1. (0001) Sc₃YMg₃ surface (space group No. 176), 10.5 Å film: GGA-PBEsol density of states within about 0.2 eV of the Fermi level 1.756 states/eV per atom
2. PdNb₆Ta₅ (space group No. 71), neutral Va_Nb defect (next to 1 Pd and 7 Ta), 24-atom cell: vdW-DF-cx density of states within about 0.4 eV of the Fermi level 1.111 states/eV per atom
3. In₃NiPt₂La₃ (space group No. 157), neutral Inᵢ defect, 27-atom cell: HISS (remark: doubtful: the average over energy may be far from the value at the Fermi level itself, and can even change the other way) density of states within about 0.4 eV of the Fermi level 0.430 states/eV per atom
4. Mg₃Se₂S (space group No. 6): r2SCAN meta-GGA formation energy -1.53 eV per atom
5. InSnBi (space group I4mm), (100) surface, 7.2 Å film: PET-OMat-S (machine-learned potential) surface energy 0.25 J/m²
6. Nb₂VAlO₈ (space group No. 8): HSE06 hybrid DFT calculated band gap 2.80 eV
7. La₄Mg₃ (space group No. 65), neutral Va_La defect (14-fold site), 28-atom cell: HSE12s density of states within about 0.4 eV of the Fermi level 1.094 states/eV per atom
8. SnSSe (space group No. 160), Te_Se defect (site 2 of 2), 1 in 8: DSH calculated widest gap near the Fermi level 1.111 eV, calculated gap between filled and empty levels 1.111 eV [measured: SnSSe (alloy, P-3m1): band gap 1.59 eV (nanostructure, diffuse reflectance)]
9. In₂Rh₄LaCa (space group No. 187): PET-OMAD-S (machine-learned potential) (remark: without LO-TO splitting) highest zone-center phonon frequency 221 cm⁻¹
10. ZrHfY₄As₅P (space group No. 8): r2SCAN meta-GGA formation energy -1.65 eV per atom
11. (110) Bi₂Ir surface (space group No. 12), 7.8 Å film: TM work function 4.32 eV
12. TmH₃ (space group No. 194): GGA-PBEsol lattice constant a 3.561 Å, lattice constant c 6.403 Å [measured: a = 3.599, c = 6.489 Å (LaF3 type (tysonite))]
13. ScPt4Al3 (space group R-3m): r2SCAN meta-GGA density of states within about 0.2 eV of the Fermi level 0.273 states/eV per atom
14. (101̄0) Co₂CdF₆ surface (space group No. 162), 13.4 Å film: HISS largest spin moment on one atom 2.752 μB
15. Ta₄LaO₁₂ (space group No. 229), Nb_Ta defect, 1 in 8: HSE06 hybrid DFT substitution energy 0.80 eV
16. La₄Si₃ (space group No. 220), neutral Va_La defect, 28-atom cell, La-rich: GGA-PBEsol formation energy 3.44 eV
17. Ga₂AuRh₄Fe (space group No. 123), neutral Fe_Ga defect (next to 4 Fe and 8 Rh), 32-atom cell, from the pure elements: r2SCAN-L (remark: doubtful: it includes the strain energy of another functional's geometry) formation energy 1.39 eV
18. (110) KHS surface (space group No. 26), 4.1 Å film: rSCAN (remark: doubtful: it includes the strain energy of another functional's geometry) surface energy 0.06 J/m²
19. Zr2TiRe8Al (space group P3m1): GGA-PBEsol density of states within about 0.4 eV of the Fermi level 0.792 states/eV per atom, energy of mixing from Ti3Re8Al and Zr3Re8Al in the P3m1 structure -0.863 meV/atom
20. CsGeO₆I (space group No. 149), neutral Liᵢ defect, 27-atom cell, from the pure elements: DFT-LDA (remark: doubtful: it includes the strain energy of another functional's geometry) formation energy -3.56 eV
21. Sr₂H₃B₅O₁₁ (space group No. 5), F_O defect (site 6 of 6), 1 in 22: r2SCAN+rVV10 substitution energy 3.66 eV
22. (110) GaReSi surface (space group No. 129), 11.2 Å film: vdW-DF-C09 work function 4.33 eV
23. CuLiHPS₄ (space group No. 1): GGA-PBEsol bulk modulus 32 GPa
24. In₂Cu₁₇ (space group No. 166), Ni_Cu defect (14-fold site), 1 in 34: BEEF-vdW (remark: doubtful: it includes the strain energy of another functional's geometry) substitution energy 0.02 eV